| Crystal | Symmetry | Case | Method | Remark | Result | lab value |
|---|---|---|---|---|---|---|
| BNbO$_{4}$ | F$\bar{4}$3m, cubic | - | DSH | - | calculated smallest direct gap 8.721 eV | - |
| SrHOI | P6$_{3}$mc, hexagonal | pressurized to 6 GPa | HSE06 | - | calculated smallest direct gap 5.119 eV | - |
| Al$_{4}$BP$_{5}$ | R3m, rhombohedral | - | revPBE0 | - | calculated smallest direct gap 2.660 eV | - |
| Cs$_{2}$SeI$_{4}$ | I4/mmm, tetragonal | under biaxial strain of +1.2% in the (001) plane | DD-RSH-CAM | - | calculated smallest direct gap 3.698 eV | - |
| CdBe$_{3}$S$_{3}$Se | Pmm2, orthorhombic | - | r2SCAN | - | calculated smallest direct gap 3.121 eV | - |
| Li$_{2}$HgBr$_{4}$ | I$\bar{4}$2m, tetragonal | pressurized to 1.5 GPa | M06 | - | calculated smallest direct gap 4.189 eV | - |
| Sn$_{2}$Ge$_{3}$SeTe$_{4}$ | Imm2, orthorhombic | - | evGW0@r²SCAN | doubtful: the gap is so narrow that the bands may be crossed or inverted | calculated smallest direct gap 0.363 eV | - |
| In$_{2}$GaP$_{2}$Sb | I$\bar{4}$m2, tetragonal | pressurized to 2 GPa | GW (G₀W₀@HSE06) | - | calculated smallest direct gap 1.113 eV | - |
| LiTaN2 | I-42d | on the lattice of LiVN2 | DSH | - | calculated smallest direct gap 4.117 eV | - |
| wurtzite AlP | P6$_{3}$mc, hexagonal | pressurized to 2 GPa | rSCAN | - | calculated smallest direct gap 2.926 eV | AlP (zincblende, F-43m) at ambient pressure: smallest direct gap 3.63 eV (at zone centre, extrapolated to 0 K) |
| TiAs$_{2}$O$_{6}$F$_{2}$ | P$\bar{3}$m1, trigonal | - | DD-RSH-CAM | - | calculated smallest direct gap 6.639 eV | - |
| NaBiTe$_{2}$ | R3m, rhombohedral | constrained to the InBiTe$_{2}$ lattice | HSE06 | - | calculated smallest direct gap 1.877 eV | - |
| wolframite-type MgMoO4 | P2/c | at 6 GPa | DD-RSH-CAM | - | calculated smallest direct gap 5.138 eV | MgMoO4 (C2/m) at ambient pressure: band gap 4.97 eV (single crystal, optical absorption edge) |
| Sc$_{2}$O$_{2}$S | P$\bar{3}$m1, trigonal | - | LDA | - | calculated smallest direct gap 2.719 eV | - |
| KYS2 | P-3m1 | on the lattice of KBiS2 | HSE06 | - | calculated smallest direct gap 4.186 eV; median energy of the optical transitions 7.345 eV | - |
| MgCdTe2 | P-4m2 | at 1.5 GPa | HSE06 | - | calculated smallest direct gap 2.442 eV | - |
| Ag$_{2}$N$_{2}$C$_{2}$SO | Pm, monoclinic | - | DD-r²SCANH | - | calculated smallest direct gap 4.511 eV | - |
| Na$_{2}$MoO$_{2}$Se$_{2}$ | C2/c, monoclinic | constrained to the Na$_{2}$MoO$_{2}$S$_{2}$ lattice | HSE06 | doubtful: it relaxed to a cell whose proportions differ from the given one's by over 8% | calculated smallest direct gap 2.298 eV | - |
| BaNbNO2 | P4mm | - | PBEsol | - | calculated smallest direct gap 1.141 eV | - |
| In$_{3}$Al$_{4}$P$_{4}$As$_{3}$ | R3m, rhombohedral | pressurized to 4 GPa | HSE06 | - | calculated smallest direct gap 1.974 eV | - |
| Mg$_{2}$SO | Cmmm, orthorhombic | - | HSE06 | - | calculated smallest direct gap 3.334 eV | - |
| ZnHgO$_{2}$ | C2/c, monoclinic | under biaxial strain of -4.5% in the (001) plane | WC | - | calculated smallest direct gap 0.856 eV | - |
| Ga$_{4}$AsPSb$_{2}$ | I$\bar{4}$, tetragonal | uniaxially strained by +1.5% along [100] | GLLB-SC | - | calculated smallest direct gap 0.777 eV | - |
| KCN | Pmmn, orthorhombic | shear strain of +6.75% between the [001] and [100] directions | SCAN0 | - | calculated smallest direct gap 8.063 eV | - |
| SnGeS$_{4}$ | I$\bar{4}$, tetragonal | (100) biaxial strain, ε$_{∥}$ = +4.5%, ε$_{⊥}$ = 0 | mBJ | - | calculated smallest direct gap 3.192 eV | - |
| NaAgF$_{6}$ | R$\bar{3}$m, rhombohedral | pressurized to 1.5 GPa | DSH | - | calculated smallest direct gap 5.254 eV | - |
| Ge$_{5}$Si | I$\bar{4}$m2, tetragonal | under biaxial strain of +1.6% in the (001) plane | SOGGA | - | calculated smallest direct gap 0.240 eV | - |
| Cd$_{3}$Zn$_{3}$SeTe$_{5}$ | P3m1, trigonal | pressurized to 1 GPa | r2SCAN | - | calculated smallest direct gap 0.765 eV | - |
| Na3TeF | Pm-3m | +3.6% uniaxial strain along [111], other dimensions held | r²SCAN+D4 | - | calculated smallest direct gap 3.128 eV | - |
| Cd2STe | P-4m2 | +3.6% uniaxial strain along [100] | B3LYP | - | calculated smallest direct gap 1.520 eV | - |
| Sn2Ge2Se3Te | Pm | +3% uniaxial strain along [010] | LDA | - | calculated smallest direct gap 0.555 eV | - |
| ZnS | P3m1, trigonal | - | HSE06 | - | calculated smallest direct gap 3.427 eV | ZnS (zincblende, F-43m): band gap 3.7 eV (300 K) |